Within PET-OMAD-S (machine-learned potential), TaNbC2 (space group R-3m) is found to have a volume of 11.0 Å³/atom.
Within PET-OMat-S (machine-learned potential), NaSbF6 (space group Fm-3m) (+1.5% uniaxial strain along [111]) is found to have a volume of 19.0 Å³/atom. In the lab, unstrained NaSbF6 (Fm-3m) shows a volume of 17.13 Å³/atom (diffraction).
ordered Cd0.25Hg0.75Se (space group P-43m) was studied in Stillinger-Weber (force field), where its volume equals 28.0 Å³/atom.
AlBN2 (space group Pm) was studied in LDA, where its volume equals 9.2 Å³/atom.
Within MS2, CdBeSSe (space group R3m) is found to have a volume of 20.9 Å³/atom.
Within PBEsol, Cu3Au-type AuAg3 is found to have a volume of 16.7 Å³/atom.
Within r²SCAN, BAlSb2 (space group P-4m2) is found to have a volume of 23.7 Å³/atom.
Within r²SCAN+D4, SiC (silicon carbide) (space group P3m1) is found to have a volume of 10.7 Å³/atom. Experiment gives SiC (R3m) a volume of 10.33 Å³/atom (diffraction).